Calculations on Sr₆YCrB₆O₁₈ (R3̄, #148) with HSE yield a theoretical bandgap energy of 5.41 eV.
With an optimally tuned hybrid with spin-orbit coupling, we obtain for Zn3Se2S (Cc) a theoretical bandgap energy of 3.22 eV.
Calculations on Ga₂CuAsTe₂ (I4̄m2, #119) with r²SCAN+rVV10 yield a theoretical bandgap energy of 0.41 eV.
Calculations on SrAl2O4 (P21) with DD-r²SCANH with spin-orbit coupling yield a theoretical bandgap energy of 8.08 eV. Experimentally, SrAl2O4 (P21) has a band gap of 6.5 eV.
Calculations on Nb₁₆V₁₅O₈₀As (Cm, #8) with HSE yield a theoretical bandgap energy of 3.32 eV.
Calculations on Ge2ON2 (Cmc21) with HSE yield a theoretical bandgap energy of 4.45 eV.
Calculations on ZnCdGe₂P₄ (I4̄, #82) with HSE yield a theoretical bandgap energy of 1.87 eV.
Calculations on CeP (Fm3̄m, #225) with r²SCAN+rVV10 yield a theoretical bandgap energy of 0.00 eV.
With r²SCANh, we obtain for BeZn₇Ca₈O₁₆ (Cm, #8) a theoretical bandgap energy of 3.88 eV.
Calculations on Mg3Al14O24 (Cm) with HSE yield a theoretical bandgap energy of 6.47 eV.
Calculations on ReNaO₄ (I4₁/a, #88) with HSE yield a theoretical bandgap energy of 5.14 eV.
Calculations on Sc2SiSe (Cmcm) with HSE yield a theoretical bandgap energy of 0.00 eV.
With HSE, we obtain for Hf₈Cr₈Ag₇LiS₃₂ (Fmm2, #42) a theoretical bandgap energy of 1.68 eV.
Calculations on sulvanite Cu3NbTe4 (P-43m) with r²SCAN+rVV10 yield a theoretical bandgap energy of 0.00 eV.
Calculations on PdLu₂O₄ (P2₁/c, #14) with HSE yield a theoretical bandgap energy of 3.29 eV.
With r²SCAN+rVV10, we obtain for OsSn₃Cd₄Cu₈Te₈Se₈ (Imm2, #44) a theoretical bandgap energy of 0.00 eV.
With HSE, we obtain for InTi₄N₂ (Cmcm, #63) a theoretical bandgap energy of 0.00 eV.
With HSE, we obtain for LaGeSbO₆ (P312, #149) a theoretical bandgap energy of 5.61 eV.
Calculations on tetragonal SiS₂ (I4̄2d, #122) with DD-RSH-CAM yield a theoretical bandgap energy of 5.02 eV.
Calculations on N₈O₁₆IrAs₇F₄₈ (P1̄, #2) with HSE yield a theoretical bandgap energy of 2.18 eV.
Calculations on BeCd₃Te₄ (P4̄3m, #215) with G0W0 with spin-orbit coupling yield a theoretical bandgap energy of 2.13 eV.
Calculations on Rh₄Sc₃Si₄ (Immm, #71) with r²SCAN yield a theoretical bandgap energy of 0.00 eV.
With HSE, we obtain for Cu₂CaS₂ (P3̄m1, #164) a theoretical bandgap energy of 2.38 eV.
With r²SCAN0, we obtain for Ba24Si7O36(AsO4) (I-4m2) a theoretical bandgap energy of 2.66 eV.